{"compound": "B₅P₃N₂", "space_group": "R3m", "method": "PET-OMAD-S (machine-learned potential)", "frequency of the lowest Γ-point optical mode (negative values denote imaginary frequencies) [1/cm]": 160.1}
{"compound": "AcN", "space_group": "P63mc", "system": "+0.75% biaxial strain in the (0001) plane", "method": "PBEsol", "average DOS within approximately ±0.2 eV of the Fermi level [states/eV per atom]": 0.069}
{"compound": "Sn₄Ge₇Si", "space_group": "P3m1", "method": "GFN1-xTB (tight binding)", "remark": "without LO-TO splitting", "highest-frequency Γ mode without LO–TO splitting [1/cm]": 376}
{"compound": "WTi4C5", "space_group": "R-3m", "system": "+3% biaxial strain in the (10-10) plane", "method": "PET-OMAD-S (machine-learned potential)", "strain energy E_s [meV/atom]": 27.47, "average in-plane stress (tensile positive) [GPa]": 14.26}
{"compound": "ZrSc₅N₆", "space_group": "C2/m", "method": "SCAN", "average DOS within approximately ±0.4 eV of the Fermi level [states/eV per atom]": 0.121}
{"compound": "TaNiAl₂", "space_group": "I4/mmm", "system": "at 4.5 GPa", "method": "PBEsol", "unit-cell edge length a [Å]": 3.819, "lattice parameter c [Å]": 7.723, "calculated density [g/cm^3]": 8.658, "nearest-neighbor distance averaged over all atoms [Å]": 2.700, "min. Ni–1NN distance [Å]": 2.700, "distance from nickel to the furthest atom in its first coordination sphere [Å]": 2.715}
{"compound": "CdSn3O4", "space_group": "P4mm", "method": "LDA", "calculated E_g (direct) [eV]": 1.198}
{"compound": "Cd₂SSe", "space_group": "P3m1", "method": "LDA", "cell volume per atom [Å³ per atom]": 25.7}
{"compound": "B2NP", "space_group": "P-6m2", "method": "rev-vdW-DF2", "ΔE_f [eV/atom]": 0.13}
{"compound": "tetragonal CaTiO₃", "method": "PBE", "ΔE_f [eV/atom]": -3.15, "experiment": "CaTiO3 (Pnma): formation enthalpy -1660 kJ/mol (298 K)"}
{"compound": "Al₂Cu", "space_group": "P4/mmm", "method": "PBEsol", "cell volume per atom [Å³ per atom]": 15.9, "experiment": "Al2Cu (I4/mcm): volume 14.96 Å³/atom (diffraction)"}
{"compound": "Zn2SnPCl3", "space_group": "P4/mmm", "method": "PBE", "calculated density [g/cm^3]": 4.053, "nearest-neighbor distance averaged over all atoms [Å]": 2.666, "unit-cell edge length a [Å]": 5.332, "lattice parameter c [Å]": 5.575, "average distance from the Zn site to its 6 nearest neighbors [Å]": 2.706}
{"compound": "Sc₂TaVO₈", "space_group": "I-4", "system": "-3% biaxial strain in the (001) plane", "method": "r2SCAN+D3(BJ)", "remark": "doubtful", "reciprocal of the direction-averaged inverse hole effective mass [m0]": 2.174}
{"compound": "gamma-MoC", "method": "r2SCAN", "remark": "doubtful: it includes the strain energy of another functional's geometry", "ΔE_f [eV/atom]": -0.21, "experiment": "formation enthalpy -8.4 kJ/mol (simple hexagonal, 298 K)"}
{"compound": "CdSnN₂", "space_group": "P3m1", "system": "at 3 GPa", "method": "PW91", "average DOS within approximately ±0.2 eV of the Fermi level [states/eV per atom]": 0.177, "mean carrier speed at the Fermi energy [10⁵ m/s]": 1.807}
{"compound": "Cu3Au-type MnNi₃", "system": "+2% uniaxial strain along [111]", "method": "MACE-MPA-0 (machine-learned potential)", "strain energy E_s [meV/atom]": 4.275, "uniaxial stress (tension positive) [GPa]": 5.946}
{"compound": "Y₂O₃", "space_group": "Pccn", "method": "PBE", "remark": "doubtful: it includes the strain energy of another functional's geometry", "ΔE_f [eV/atom]": -3.44, "experiment": "Y2O3 (Ia-3): formation enthalpy -1906.7 kJ/mol"}
{"compound": "InGa₄N₅", "space_group": "R3m", "method": "PBE", "conduction-band effective mass [m0]": 0.09}
{"compound": "BaSrHf2O6", "space_group": "P4/mmm", "system": "P4/mmm order with 67% unlike pairs", "method": "PBEsol", "remark": "doubtful: it includes the strain energy of another functional's geometry", "E_rel (reference: P4/mmm ordering, 33% unlike pairs) [meV/atom]": 2.098}
{"compound": "InAlP₂", "space_group": "P-4m2", "method": "MS2", "cell volume per atom [Å³ per atom]": 22.9}
{"compound": "Zr₄Hf₃N₇", "space_group": "C2/m", "method": "PET-MAD-S 1.6 (machine-learned potential)", "Voigt–Reuss–Hill shear modulus [GPa]": 132.4, "polycrystalline Young's modulus (Hill) [GPa]": 329.5, "ν_VRH": 0.245, "longitudinal acoustic velocity (polycrystalline average) [km/s]": 6.283, "polycrystalline shear wave velocity [km/s]": 3.653, "Debye temperature from elastic wave velocities [K]": 528.0}
{"compound": "AlBN2", "space_group": "P3m1", "method": "PBEsol", "K_0 [GPa]": 253}
{"compound": "Ba₂ZrTiO₆", "space_group": "Pmm2", "system": "+1.6% uniaxial strain along [100]", "method": "PBEsol", "remark": "doubtful", "reciprocal of the direction-averaged inverse hole effective mass [m0]": 1.211}
{"compound": "YAlO₃", "space_group": "R32", "system": "-3% uniaxial strain along [0001]", "method": "PBEsol", "average transverse strain [%]": 0.785}
{"compound": "CsO₃Cl", "space_group": "Pmn2₁", "system": "+1.5% biaxial strain in the (100) plane", "method": "PET-OMAD-S+D3(BJ) (machine-learned potential)", "strain energy E_s [meV/atom]": 0.731, "average in-plane stress (tensile positive) [GPa]": 0.435}
{"compound": "Cs₂CuAsCl₆", "space_group": "Fm-3m", "system": "on the lattice of Cs2CuAsBr6", "method": "HSE06", "calculated E_gap [eV]": 1.95}
{"compound": "Gd10Os3Ru3Zn4", "space_group": "R3", "method": "PBE+U", "ΔE_f [eV/atom]": -0.25}
{"compound": "SiSn", "space_group": "P3m1", "method": "PBE", "average DOS within approximately ±0.2 eV of the Fermi level [states/eV per atom]": 0.172}
{"compound": "V₂InC", "space_group": "P6₃/mmc", "system": "-3% biaxial strain in the (0001) plane", "method": "SevenNet-l3i5 (machine-learned potential)", "cell volume per atom [Å³ per atom]": 13.0}
{"compound": "Li₂TaNbO₆", "space_group": "R-3", "system": "+2.4% biaxial strain in the (0001) plane, other dimensions held", "method": "PBEsol", "reciprocal of the direction-averaged inverse hole effective mass [m0]": 2.019, "strain energy E_s [meV/atom]": 10.66, "average in-plane stress (tensile positive) [GPa]": 6.814}
{"compound": "LaSc₂LuO₆", "space_group": "R32", "method": "PBEsol", "calculated E_g (direct) [eV]": 3.682}
{"compound": "WMo₃Se₈", "space_group": "Pmm2", "system": "-0.75% biaxial strain in the (010) plane", "method": "GFN1-xTB (tight binding)", "remark": "doubtful: it relaxed to a cell whose proportions differ from the given one's by over 8%", "conduction-band effective mass [m0]": 0.83}